First-principles data

[r2SCAN] ZnHgTe2 [P3m1]: volume = 31.9 Å³/atom
[r²SCAN+D3(BJ)] Zr4S5Se3 [Cm, No. 8]: volume = 23.8 Å³/atom
[r2SCAN] AlAs [P42/mnm], -1.2% uniaxial strain along [110]: volume = 23.8 Å³/atom; vs measured: unstrained AlAs (F-43m): volume 22.67 Å³/atom (diffraction)
[CHGNet 0.3.0 (machine-learned potential)] La4AlGa3 [Cm, No. 8], +2% biaxial strain in the (001) plane (remark: doubtful: it relaxed to a cell whose proportions differ from the given one's by over 8%): volume = 28.7 Å³/atom